Computed values

At the r2SCAN+rVV10 level, RbTlSb₂Te₄ (P2/m) shows an atomic volume of 35 Å³ per atom.
At the r2SCAN level, NbP₅O₁₅ (P1) shows an atomic volume of 14 Å³ per atom.
According to r2SCAN+rVV10, Cs2PdCl5 (P4/mmm) has an atomic volume of 32 Å³ per atom.
At the r2SCAN level, Pb2HoBiO6 (R3) shows an atomic volume of 15 Å³ per atom.
When RbNbO3 (P-1) is measured, the volume is 17.24 Å³/atom (diffraction). According to r2SCAN, RbNbO₃ (rubidium niobate) (P1̄) has an atomic volume of 17 Å³ per atom.
At the PBEsol level, OsPdAs4 (Fdd2) shows an atomic volume of 18 Å³ per atom.
At the r2SCAN+rVV10 level, Tl₄BaI₆ (P4/mmm) shows an atomic volume of 40 Å³ per atom.
According to PBEsol, LiCaLaIr3 (R3m) has an atomic volume of 18 Å³ per atom.
According to r2SCAN+rVV10, Ba2RhH4 (I4/mmm) has an atomic volume of 18 Å³ per atom.
At the r2SCAN level, K₃WO₃(PO₄) (P3m1) shows an atomic volume of 16 Å³ per atom.
At the r2SCAN+rVV10 level, langbeinite-type Rb₂Mg₂Cr₃O₁₂ shows an atomic volume of 15 Å³ per atom.
According to r2SCAN, NaTaMoO6 (R3) has an atomic volume of 13 Å³ per atom.
At the r2SCAN level, K₂Zn₂SbP (Pmm2) shows an atomic volume of 28 Å³ per atom.
According to r2SCAN, InNbS₂ (P6₃/mmc) has an atomic volume of 21 Å³ per atom.
At the rev-vdW-DF2 level, Ge2BrCl7 (R3m) shows an atomic volume of 31 Å³ per atom.
According to r2SCAN, ZrGeTe₃Se (P2₁/m) has an atomic volume of 32 Å³ per atom.
At the r2SCAN level, TaW₃B₄ (Pmm2) shows an atomic volume of 11 Å³ per atom.
According to r2SCAN, MgThN₂ (I4₁/amd) has an atomic volume of 16 Å³ per atom.
At the r2SCAN level, Y₃ScZn₄ (Im3̄m) shows an atomic volume of 22 Å³ per atom.
At the optB86b-vdW level, AuCl (gold monochloride) (I4₁/amd) shows an atomic volume of 25 Å³ per atom.
At the r2SCAN level, MgCd₂P₂ (P3̄m1) shows an atomic volume of 21 Å³ per atom.
At the r2SCAN level, LiN3 (C2/m) shows an atomic volume of 11 Å³ per atom.
At the r2SCAN level, KAlAsH (P3m1) shows an atomic volume of 21 Å³ per atom.
According to optB88-vdW, Bi₂TeCl (R3̄m) has an atomic volume of 35 Å³ per atom.